{"formula": "Li3SmMg4", "sg": "I-42d", "xc": "DFT-r2SCAN", "volume [Å³ per atom]": 23}
{"formula": "selenium dioxide", "sg": "Ibam", "xc": "r2SCAN+rVV10", "volume [Å³ per atom]": 16, "experiment": "SeO2 (P42/mbc): volume 14.65 Å³/atom (173 K, diffraction)"}
{"formula": "K2ICl2", "sg": "I4/m", "xc": "DFT-r2SCAN", "volume [Å³ per atom]": 35}
{"formula": "PtMnO4", "sg": "I41md", "xc": "r2SCAN+U", "volume [Å³ per atom]": 10}
{"formula": "Tl2Au3Te2", "sg": "Pmmn", "xc": "r2SCAN+rVV10", "volume [Å³ per atom]": 28}
{"formula": "Cu2YO4", "sg": "C2/c", "xc": "DFT-r2SCAN", "volume [Å³ per atom]": 11}
{"formula": "HgAuF4", "sg": "P-1", "xc": "DFT-r2SCAN", "volume [Å³ per atom]": 17}
{"formula": "niobium tetrabromide", "sg": "C2/m", "xc": "r2SCAN+D4", "volume [Å³ per atom]": 30, "experiment": "volume 28.93 Å³/atom (298 K, diffraction)"}
{"formula": "SnFe2U2", "sg": "P4/mbm", "case": "NSP calculation", "xc": "DFT-r2SCAN", "volume [Å³ per atom]": 17, "experiment": "SnFe2U2 (P4/mbm): volume 18.34 Å³/atom (diffraction)"}
{"formula": "Mg9Tm", "sg": "P4/m", "xc": "DFT-r2SCAN", "volume [Å³ per atom]": 23}
{"formula": "silver sodium nitrite", "sg": "Fdd2", "xc": "DFT-r2SCAN", "volume [Å³ per atom]": 14, "experiment": "volume 14.39 Å³/atom (diffraction)"}
{"formula": "Cr2La4Ca3N8", "sg": "C2/m", "xc": "DFT-r2SCAN", "volume [Å³ per atom]": 16}
{"formula": "Cu2Sb-type MnZnSb", "sg": "P4/nmm", "xc": "DFT-r2SCAN", "volume [Å³ per atom]": 18}
{"formula": "1T-germanium disulfide", "sg": "P-3m1", "xc": "optB86b-vdW", "volume [Å³ per atom]": 20, "experiment": "GeS2 (I-42d): volume 22.88 Å³/atom (diffraction)"}
{"formula": "nitrogen pentachloride", "sg": "R3m", "xc": "rev-vdW-DF2", "volume [Å³ per atom]": 24}
{"formula": "Li2IBr", "sg": "R3", "xc": "DFT-PBE", "volume [Å³ per atom]": 40}
{"formula": "cubic rubidium perchlorate", "xc": "DFT-r2SCAN", "volume [Å³ per atom]": 18, "experiment": "volume 18.65 Å³/atom (diffraction)"}
{"formula": "SrMg2CrN4", "sg": "I-42m", "xc": "DFT-r2SCAN", "volume [Å³ per atom]": 13}
{"formula": "BaCrO2", "sg": "P4/mmm", "xc": "r2SCAN+U+rVV10", "volume [Å³ per atom]": 15}
{"formula": "bismuth sulfobromide", "sg": "Pnma", "xc": "DFT-r2SCAN", "volume [Å³ per atom]": 29, "experiment": "volume 26.00 Å³/atom (diffraction)"}
{"formula": "Fe4PrSi2", "sg": "Cmmm", "xc": "DFT-PBE", "volume [Å³ per atom]": 15}
{"formula": "CsFe2O4H", "sg": "Ama2", "xc": "DFT-PBE", "volume [Å³ per atom]": 16}
{"formula": "sodium orthoniobate", "sg": "P2/c", "case": "NSP calculation", "xc": "DFT-r2SCAN", "volume [Å³ per atom]": 12, "experiment": "Na3NbO4 (C2/m): volume 12.25 Å³/atom (300 K, diffraction)"}
{"formula": "Pt2Ca2Ge", "sg": "C2/c", "xc": "DFT-r2SCAN", "volume [Å³ per atom]": 21}